We ran GLLB-SC on Mg6SSe5 (space group Cm) and found that its electron effective mass is 0.25 electron masses.
We ran r2SCAN on ordered AlAs0.5P0.5 (space group P-4m2) (remark: doubtful) and found that its electron effective mass is 0.32 electron masses.
We ran r2SCAN on SiGeN2O (space group Cm) (SL with (m, n) = (2, 2)) and found that its electron effective mass is 0.45 electron masses.
We ran PBE+D3 on ordered In0.5Ga0.25Al0.25P (space group Pmm2) and found that its electron effective mass is 0.14 electron masses.
Experimentally, SrTiO3 (Pm-3m) has an electron mass of 1.8 mₑ (roughly, a density-of-states mass, at light doping, below 9 K, from the electronic specific heat, on Nb-doped single crystals). When cubic SrTiO3 (space group Pm-3m) is calculated with PBE, the electron effective mass is 0.58 electron masses.
When KLaTi2O6 (space group Pmm2) is calculated with PBEsol (remark: doubtful), the electron effective mass is 0.60 electron masses.
We ran PBEsol on PbZrO3 (space group P4mm) and found that its electron effective mass is 0.33 electron masses.
We ran PBE on Ti2Ni2SiGe (space group R3m) (1 + 1 superlattice) and found that its electron effective mass is 0.95 electron masses.